| Formula | Symmetry | Case | Functional | Long-wave refractive index by independent particles | Long-wave birefringence by independent particles | measured |
|---|---|---|---|---|---|---|
| Y2W3O12 | P-1 | gap: HSE06, wavelength: 420, thickness: 500 | r2SCAN with independent particles and HSE06's gap, at long wavelengths | 1.85 | 0.054 | - |
| Sr2Br3F13 | P-1 | gap: own, wavelength: 589, thickness: 500 | r2SCAN with independent particles and PBE0's gap, at long wavelengths | 1.49 | 0.255 | - |
| YTa2O5N | Pc | gap: HSE06, wavelength: 589, thickness: 500 | r2SCAN with independent particles and HSE06's gap, at long wavelengths | 2.25 | 0.016 | - |
| MgFeScO4 | P4122 | gap: HSE06, wavelength: 193, thickness: 500 | r2SCAN+U with independent particles and HSE06's gap, at long wavelengths | 1.96 | 0.007 | - |
| LiCa5Mg9P9S | P3m1 | gap: G0W0, wavelength: 589, thickness: 500 | r2SCAN with independent particles and G0W0's gap, at long wavelengths | 2.47 | 0.034 | - |
| Cs2LiTaO4 | Pca2_1 | gap: HSE06, wavelength: 470, thickness: 500 | r2SCAN with independent particles and HSE06's gap, at long wavelengths | 1.77 | 0.002 | - |
| bismuth indate | Pna2_1 | gap: HSE06, wavelength: 589, thickness: 500 | r2SCAN with independent particles and HSE06's gap, at long wavelengths | 2.26 | 0.065 | - |
| PtGaIrSiS2 | P21 | gap: own, wavelength: 248, thickness: 500 | r2SCAN with independent particles and HSE06's gap, at long wavelengths | 3.67 | 0.210 | - |
| CrVO4 | Pmn21 | gap: HSE06, wavelength: 193, thickness: 500 | r2SCAN+U with independent particles and HSE06's gap, at long wavelengths | 2.76 | 0.263 | - |
| bismuth pyrotitanate | P3_1 | gap: own, wavelength: 589, thickness: 500 | r2SCAN with independent particles and r2SCANh's gap, at long wavelengths | 2.44 | 0.003 | - |
| Ni3SiO6 | R3 | gap: HSE06, wavelength: 589, thickness: 500 | r2SCAN+U with independent particles and HSE06's gap, at long wavelengths | 2.63 | 0.181 | - |
| pyrite-type MgTe2 | Pa-3 | gap: own, wavelength: 1550, thickness: 500 | r2SCAN with independent particles and HSEsol's gap, at long wavelengths | 2.93 | 0.000 | - |
| Mn2ZnAl6Sb6Te3 | R3 | gap: HSE06, wavelength: 248, thickness: 500 | r2SCAN+rVV10 with independent particles and HSE06's gap, at long wavelengths | 2.98 | 0.003 | - |
| RbTe2O6 | R-3m | gap: HSE06, wavelength: 589, thickness: 500 | r2SCAN with independent particles and HSE06's gap, at long wavelengths | 2.23 | 0.261 | - |
| chalcopyrite ZnGeSb2 | - | gap: own, wavelength: 589, thickness: 500 | r2SCAN with independent particles and r2SCANh's gap, at long wavelengths | 3.96 | 0.056 | - |
| orthorhombic BFO | - | gap: HSE06, wavelength: 496, thickness: 200 | r2SCAN+U with independent particles and HSE06's gap, at long wavelengths | 2.59 | 0.036 | BiFeO3 (R3c): refractive index 2.6 (film, at 635 nm, approximate, on quartz, grown at 700 °C, transmission); BiFeO3 (R3c): size of the birefringence 0.34 (at 550 nm, optically negative, 297 K, retardation measured on an oblique cut) |
| sodium holmium tetrafluoride | I4_1/a | gap: HSE06, wavelength: 589, thickness: 500 | r2SCAN with independent particles and HSE06's gap, at long wavelengths | 1.46 | 0.007 | NaHoF4 (hexagonal, P-6): refractive index 1.486 (in the basal plane) |
| Cs4Pr2Se3S4 | P2 | gap: HSE06, wavelength: 589, thickness: 500 | r2SCAN with independent particles and HSE06's gap, at long wavelengths | 2.21 | 0.337 | - |
| Mg3Al4C4S | P6_3/mmc | gap: HSE06, wavelength: 633, thickness: 500 | r2SCAN with independent particles and HSE06's gap, at long wavelengths | 2.56 | 0.134 | - |
| W5Si3Te3Se7S6 | Pm | gap: HSE06, wavelength: 589, thickness: 500 | r2SCAN+rVV10 with independent particles and HSE06's gap, at long wavelengths | 2.88 | 0.567 | - |
| titanium(IV) pyrophosphate | Pc | gap: HSE06, wavelength: 589, thickness: 500 | r2SCAN+rVV10 with independent particles and HSE06's gap, at long wavelengths | 1.69 | 0.151 | - |